Simulation summary

r2SCAN+U+rVV10 predicts that FeOF in Pmn21 has a magnetization M of 0.0 μB per atom.

r2SCAN+D4 gives triclinic (SOCl$_{2}$)(POCl$_{3}$) in P1 a magnetization M of 0.0 μB per atom.

r2SCAN+rVV10 gives rhombohedral Co$_{7}$O$_{12}$ in R$\bar{3}$ a magnetization M of 0.2 μB per atom.

r2SCAN predicts that hexagonal CaY$_{2}$Al$_{3}$Si$_{3}$ in P$\bar{6}$2m has a mean atomic volume of 21 Å^3/atom.

HSEsol predicts that monoclinic LiAl$_{2}$Te$_{3}$I in Cm has a mean atomic volume of 32 Å^3/atom.

r2SCAN+rVV10 gives monoclinic SbAsTe$_{2}$I$_{2}$ in Cm a crystal density of 5.57 g/cm3, an energy above the lowest-energy combination of other phases of 9 meV/atom and an atomisation energy per atom of 2.48 eV atom⁻¹.

r2SCAN+rVV10 predicts that orthorhombic GaTaO$_{4}$ in Pnc2 has a crystal density of 8.25 g/cm3 and an atomisation energy per atom of 6.51 eV atom⁻¹.

HSE06 predicts that K2RuSbO6 in R-3 has an enthalpy of formation of -1.4 eV atom⁻¹.

r2SCAN gives cubic U$_{4}$O$_{7}$ in P$\bar{4}$3m a crystal density of 10.83 g/cm3, an atomisation energy per atom of 7.25 eV atom⁻¹ and a N(E$_{F}$) of 0.50 per eV per atom.

PBE gives tetragonal ZrSiAs in P4/nmm a crystal density of 5.90 g/cm3, an atomisation energy per atom of 5.34 eV atom⁻¹ and a N(E$_{F}$) of 0.33 per eV per atom.

r2SCAN gives rhombohedral WCo$_{3}$B$_{2}$ in R$\bar{3}$m a calculated E$_{g}$ of 0.0 eV.

r2SCAN gives tetragonal HfCoCuAl$_{4}$ in P4/mmm (no spin) a mean atomic volume of 15 Å^3/atom.

r2SCANh gives tetragonal PbTiO$_{3}$ in P4mm an enthalpy of formation of -2.6 eV atom⁻¹. Experiment gives it a formation enthalpy of -1198.7 kJ/mol, or -2.4847 eV/atom (macedonite, 298.15 K).

r2SCAN gives monoclinic NaPdF$_{5}$ in C2/c an energy cost of F$_{2}$ loss of 1.76 eV per molecule and a mass loss as F$_{2}$ in the first decomposition step of 4.2 %.

r2SCAN gives monoclinic KIrCl$_{2}$F$_{4}$ in C2/c a magnetization M of 0.0 μB per atom.

r2SCAN predicts that cubic Ti$_{2}$CuZn in Fm$\bar{3}$m has a calculated E$_{g}$ of 0.0 eV.

r2SCAN gives 3R-CuAlO$_{2}$ a crystal density of 5.14 g/cm3, an energy above the lowest-energy combination of other phases of -27 meV/atom and an atomisation energy per atom of 5.58 eV atom⁻¹. When it is measured, the density is 5.104 g/cm³ (rhombohedral, X-ray).

r2SCAN+U predicts that CrIrO4 in Cmmm (remark: the magnetic order is undecided) has a largest local moment of 2.21 μB, a net magnetization of 0.31 T, a spin polarization ratio at the Fermi energy (absolute value) of 1 % and an energy change from FM to the most stable non-FM ordering of 3.1 meV per magnetic atom.

PBE predicts that orthorhombic LaBiMn$_{2}$O$_{6}$ in Imm2 has a crystal density of 7.54 g/cm3, an energy above the lowest-energy combination of other phases of 71 meV/atom, an atomisation energy per atom of 5.33 eV atom⁻¹ and a N(E$_{F}$) of 0.12 per eV per atom.

r2SCAN+U, at the excited state's structure gives BaAl2O4 in P6322 an E$_{CBM}$ − E(Eu²⁺ 5d) of 0.45 eV.

r2SCAN predicts that monoclinic Ag$_{2}$Fe$_{4}$Se$_{2}$S$_{5}$ in C2 has a largest local moment of 3.36 μB, a net magnetization of 0.00 T and an energy change from FM to the most stable non-FM ordering of -518 meV per magnetic atom.

PBE predicts that rhombohedral Hf$_{5}$Os$_{2}$Ir$_{4}$Sn$_{3}$ in R3m has a crystal density of 14.86 g/cm3 and an atomisation energy per atom of 6.96 eV atom⁻¹.

r2SCANh predicts that rhombohedral Mg$_{2}$SiS$_{4}$ in R$\bar{3}$ (no spin) has a calculated E$_{g}$ of 4.3 eV.

HSE06 gives Tl2Cd2Hf3S9 in C2/m a calculated E$_{g}$ of 1.4 eV.

r2SCAN gives rhombohedral SrNi$_{4}$O$_{5}$ in R$\bar{3}$m a largest local moment of 1.61 μB, a net magnetization of 0.00 T and an energy change from FM to the most stable non-FM ordering of -115 meV per magnetic atom.

HSE06 predicts that monoclinic ordered Ga$_{0.5}$Al$_{0.5}$BO$_{3}$ in C2/c has a calculated smallest direct gap of 7.21 eV.

rev-vdW-DF2 gives rhombohedral TlCdO$_{2}$Cl in R$\bar{3}$m a calculated E$_{g}$ of 0.3 eV.

r2SCAN gives Li2Au3Tl2 in P6/mmm a mean atomic volume of 21 Å^3/atom.

r2SCAN gives Gd2MnC4 in I222, No. 23 a largest local moment of 6.92 μB, a net magnetization of 1.56 T, a spin polarization ratio at the Fermi energy (absolute value) of 58 % and an energy change from FM to the most stable non-FM ordering of -71 meV per magnetic atom.

G0W0 from r2SCAN gives orthorhombic K$_{2}$TiO$_{3}$ in Cmcm a minimum direct band gap E$_{g}$ (G0W0 on r2SCAN) of 6.17 eV and an offset of the smallest direct gap above the band gap in G0W0 starting from r2SCAN of 0.00 eV.

r2SCAN gives tetragonal NaBF$_{4}$ in I4$_{1}$/a a mean atomic volume of 11 Å^3/atom. Experimentally, NaBF4 (Cmcm) has a volume of 12.11 Å³/atom (diffraction).

r2SCAN predicts that tetrarooseveltite (BiAsO$_{4}$) has a crystal density of 7.60 g/cm3, an energy above the lowest-energy combination of other phases of -136 meV/atom and an atomisation energy per atom of 4.18 eV atom⁻¹. As measured, it has a density of 7.64 g/cm³ (tetrarooseveltite, scheelite type, from X-ray cell).